First-principles data

[GAM] CeCuGe (#194) (remark: doubtful: it relaxed to a cell whose proportions differ from the given one's by over 8%): near-Fermi-level density of states (DOS, window half-width ≈ 0.2 eV) = 2.815 states/eV per atom, spin polarization near the Fermi level = 81.31 %, maximum local spin moment = 1.009 μB [measured: ordered moment = 1.11 μB (for Ce, 1.5 K, neutron powder diffraction)]
[HSE] V₂Cu₃Pd₃ (#21) (remark: not the ground state; doubtful): formation energy per atom = -0.30 eV per atom
[r²SCAN] GeO₂ (#61): average volume per atom = 9.7 A^3/atom [measured: GeO2 (P42/mnm): volume = 9.20 Å³/atom (diffraction)]
[r²SCAN] GeSi₇ (#115): average volume per atom = 20.4 A^3/atom
[GGA-PBEsol] TaRu₄Al₃ (#123): elastic tensor component C33 = 401.4 GPa, elastic tensor component C44 = 116.3 GPa, Poisson's ratio from the Hill-averaged bulk and shear moduli = 0.284, longitudinal acoustic velocity (polycrystalline average) = 6.301 km s⁻¹, transverse wave speed c_T in a polycrystalline solid = 3.462 km s⁻¹, elastic-constant Debye temperature T_D = 479.4 K
[MGGAC] CaHgSe2 (R-3m): electron effective mass = 0.36 m₀
[GGA-PBEsol] LiZrNO (#59): electron effective mass = 0.67 m₀
[DFT-LDA] BeCd₄Se₃Te₂ (#44): average volume per atom = 27.2 A^3/atom
[mBEEF] TlMgZnBO3Br2 (R3): average volume per atom = 23.6 A^3/atom
[PET-OMat-S (machine-learned potential)] Ca₄Pd₄LiZn (#12): lowest zone-centre optic mode frequency (negative when imaginary) = 70.05 cm^-1
[r²SCAN] Mg2In2O5 (R3m), +3% uniaxial strain along [0001]: mean transverse strain ε_trans = -0.627 %
[GGA-PBEsol] CaF2-type NiSi₂, +1.2% biaxial strain parallel to (111): near-Fermi-level density of states (DOS, window half-width ≈ 0.2 eV) = 0.303 states/eV per atom, mean carrier speed at the Fermi energy = 6.528 10⁵ m/s, Drude plasma energy ħω_p averaged over directions = 5.599 eV, in-plane Drude plasma frequency = 5.696 eV, Drude plasma energy ħω_p along the c axis = 5.402 eV, orientationally averaged ρλ figure of merit = 12.63 10⁻¹⁶ Ω m² [measured: unstrained NiSi2 (Fm-3m): plasma energy = 4.6 eV (Drude fit to optical constants); unstrained NiSi2 (Fm-3m): plasma energy = 4.6 eV]
[r2SCAN+D3(BJ)] rock-salt TiN (#225): average volume per atom = 9.4 A^3/atom [measured: volume = 9.51 Å³/atom (diffraction)]
[GFN1-xTB (tight binding)] TiO₂(B) (#12), uniaxial [001] strain of +0.5%: energy difference ΔE with respect to the unstrained lattice = 0.170 meV/atom, uniaxial normal stress (compression negative) = 0.972 GPa
[HSE06+D3(BJ)] GaPSiSe (P3m1): calculated energy gap = 1.33 eV
[HSE] Ba3Lu4O9 (R3), -1.2% biaxial strain in the (10-10) plane: calculated min. direct gap = 5.049 eV [measured: unstrained Ba3Lu4O9 (R3): band gap = 5.64 eV (powder, diffuse reflectance)]
[optB86b-vdW] Pb₃Sn₃Se₂Te₄ (#12): calculated min. direct gap = 0.184 eV
[vdW-DF-C09] TaVSe₅ (#2): near-Fermi-level density of states (DOS, window half-width ≈ 0.4 eV) = 0.589 states/eV per atom
[WC] CeAu₂Al (#225), lattice parameters set to CeAu₂In values (remark: doubtful: the average over energy may be far from the value at the Fermi level itself, and can even change the other way): near-Fermi-level density of states (DOS, window half-width ≈ 0.2 eV) = 1.494 states/eV per atom
[PBE0+SOC] Cs₂CaH₂F₂ (#139), under an applied pressure of 4 GPa: calculated min. direct gap = 5.295 eV
[HSEsol] ZrMoZn₄ (#216): near-Fermi-level density of states (DOS, window half-width ≈ 0.2 eV) = 0.305 states/eV per atom
[r2SCAN+SOC] Ti3Ge5As (C2): near-Fermi-level density of states (DOS, window half-width ≈ 0.2 eV) = 0.344 states/eV per atom
[GW (G0W0@HSE06)] Ba₂CdB₂O₆ (#12), +3% axial strain along [010] at fixed cross-section: calculated min. direct gap = 5.793 eV
[SCAN+rVV10] Fe₇Al₂ (#164), under an applied pressure of 9 GPa: near-Fermi-level density of states (DOS, window half-width ≈ 0.2 eV) = 0.506 states/eV per atom, spin polarization near the Fermi level = -28.35 %, maximum local spin moment = 2.438 μB
[GGA-PBEsol] AgFeO2 (I-42d): net magnetization = 0.00 μB/atom
[DFT-LDA] WMoSe₂S₂ (#1): electron effective mass = 0.63 m₀
[HSE] Cu2FeCl4 (I-42m): calculated energy gap = 2.94 eV
[DFT-LDA] Li₃SbSe₃S (#8): formation energy per atom = -0.79 eV per atom
[TASK] Na3UO4 (I4/mmm): maximum local spin moment = 1.163 μB
[PET-OMat-S (machine-learned potential)] NbVRh₄Sn₂ (#65) (remark: not the ground state): shear modulus (VRH average) = 71.88 GPa, Young's modulus (Voigt–Reuss–Hill average) = 191.0 GPa, highest Γ-point phonon frequency of the simulation cell = 247.6 cm^-1, VRh₂Sn–NbRh₂Sn mixing energy (I4/mmm endmembers as reference) = 1.119 meV/atom, Poisson's ratio from the Hill-averaged bulk and shear moduli = 0.328, longitudinal acoustic velocity (polycrystalline average) = 5.230 km s⁻¹
[r²SCAN] Be₂CdZn₂Se₅ (#160): a-axis length = 3.916 Å, unit cell dimension c = 48.77 Å, mass density = 5.046 g/cc, average distance from each atom to its closest neighbor = 2.341 Å
[r²SCAN] LiPr₂S₃H (#71): average volume per atom = 18.7 A^3/atom